## TaNbC2 (space group P-6m2), +1.6% biaxial strain in the (0001) plane
SevenNet-l3i5 (machine-learned potential) results
remark: without LO-TO splitting
highest zone-center phonon: 595 cm-1

## ZrSi4Ge5 (space group R3m, No. 160)
MACE-MPA-0 (machine-learned potential) results
remark: without LO-TO splitting
highest zone-center phonon: 415 cm-1

## Ba2HfZrO6 (space group Fm-3m, No. 225), -3% biaxial strain in the (001) plane, other dimensions held
GGA-PBEsol results
energy relative to the unstrained cell: 38.85 meV/atom
mean in-plane stress, positive in tension: -15.21 GPa

## In8Te3Se3S2 (space group P3m1), +2.4% uniaxial strain along [1-100]
HSE06@PBE results
remark: doubtful: the gap is so narrow that the bands may be crossed or inverted
calculated band gap: 0.03 eV

## Sc6Co7Al16 (space group Fm-3m, No. 225)
GGA-PBE results
formation energy: -0.57 eV/atom

## 4H-Ge (space group P6_3/mmc, No. 194), +2.25% biaxial strain in the (0001) plane
LDA results
remark: without LO-TO splitting
highest zone-center phonon: 292 cm-1
experiment: unstrained Ge (Fd-3m): highest zone-centre phonon 301 cm⁻¹ (Raman spectroscopy)

## Mn3PtN (space group R-3m, No. 166), at 8 GPa
LDA results
density of states within about 0.4 eV of the Fermi level: 1.278 states/eV per atom
largest spin moment on one atom: 0.000 μB

## Hf2TaC3 (space group Immm, No. 71)
LAK results
remark: doubtful: it includes the strain energy of another functional's geometry
formation energy: -0.97 eV/atom

## anatase-type ZrO2
GGA-PBEsol results
static dielectric constant: 15.5
experiment: ZrO2 (phase not stated): static permittivity 25 (gate dielectric)

## IrRuGe2 (space group Pmc2_1, No. 26)
PET-OMAD-S (machine-learned potential) results
remark: without LO-TO splitting
highest zone-center phonon: 280 cm-1

## NaLaTi2O6 (space group I-42m, No. 121)
r²SCAN results
calculated smallest direct gap: 2.508 eV

## WMoTe4, atomically thin sheet, +1.6% biaxial strain in its plane
r²SCAN results
remark: without LO-TO splitting
highest zone-center phonon: 280 cm-1

## MoWS4, atomically thin sheet, +3% uniaxial strain in its plane, at right angles to a shortest lattice vector
LAK results
ionization potential: 5.98 eV

## Si6Ge5Sn (space group P3m1, No. 156)
GGA-PBEsol results
density of states within about 0.4 eV of the Fermi level: 0.081 states/eV per atom

## CsYMg8 (space group C2/m)
GGA-PBE results
formation energy: 0.15 eV/atom

## HfNi2 (space group I4/mmm, No. 139)
LDA results
density of states within about 0.2 eV of the Fermi level: 0.758 states/eV per atom
mean Fermi velocity: 3.380 10⁵ m/s

## NiCu3 (space group Fm-3m, No. 225)
GGA-PBE results
lowest optical phonon at the zone centre (negative if imaginary): 174.4 cm⁻¹

## Pt4SiGe3 (space group Pm)
PET-MAD-S 1.6 (machine-learned potential) results
volume: 16.1 Å³/atom

## Sb2S3 (space group P6_1, No. 169), at 2 GPa
PBE0@PBE results
calculated band gap: 2.12 eV
experiment: Sb2S3 (orthorhombic stibnite, Pnma) at ambient pressure: band gap 1.7 eV (single crystal, optical absorption)

## Ba2SrSn3O9 (space group Cmmm, No. 65)
MACE-MPA-0+D3(BJ) (machine-learned potential) results
lowest optical phonon at the zone centre (negative if imaginary): 44.93 cm⁻¹

## LaRe3Si2 (space group P6/mmm), +3% biaxial strain in the (0001) plane
rSCAN results
calculated band gap: 0.00 eV

## BaSc2SnO6 (space group P4/mmm, No. 123), on the lattice of BaAl2SnO6
GGA-PBEsol results
mean distance to the nearest neighbour: 2.017 Å
mean distance from the Sc site to its 6 nearest neighbours: 1.897 Å

## ZnCdTe2 (space group R3m)
bond-order (force field) results
volume: 30.7 Å³/atom

## tetragonal BaO2, +1.5% uniaxial strain along [110]
HSE06@PBE results
calculated smallest direct gap: 3.860 eV

## SnSiGe2 (space group I-42d, No. 122)
HSE06@PBE results
calculated band gap: 0.96 eV

## hexagonal CuSe, started as P63/mmc
PBEsol+D3(BJ) results
remark: doubtful: it includes the strain energy of another functional's geometry
formation energy: -0.01 eV/atom
experiment: formation enthalpy -39.5 kJ/mol (298 K)

## Ga6P2As3Sb (space group Cm, No. 8), +4.5% shear strain between [100] and [010]
PBE0@PBE results
remark: doubtful: a single step from semilocal orbitals may not be sound here
calculated smallest direct gap: 1.336 eV

## KNaPbN2 (space group P-4m2, No. 115), +0.75% uniaxial strain along [110]
CHGNet 0.3.0 (machine-learned potential) results
volume: 21.0 Å³/atom

## PtPdSi2 (space group P21/m), -1% biaxial strain in the (001) plane
GGA-PBEsol results
lattice constant a: 5.489 Å
lattice constant b: 3.515 Å
lattice constant c: 6.045 Å
density: 10.19 g/cm³
mean distance to the nearest neighbour: 2.420 Å
shortest distance from Si to its first shell of neighbours: 2.413 Å

## LiNbO3 (space group P2_1/c, No. 14)
PET-MAD-S 1.6 (machine-learned potential) results
remark: without LO-TO splitting
highest zone-center phonon: 871 cm-1
experiment: LiNbO3 (R-3): highest zone-centre phonon 738 cm⁻¹ (powder, Raman scattering)

## YFe5 (space group P6/mmm, No. 191), -3% biaxial strain in the (0001) plane
GGA-PBEsol results
magnetic moment: 1.41 μB/atom

## CdO (space group Fm-3m)
r²SCAN+rVV10 results
volume: 13.0 Å³/atom
experiment: volume 12.94 Å³/atom (diffraction)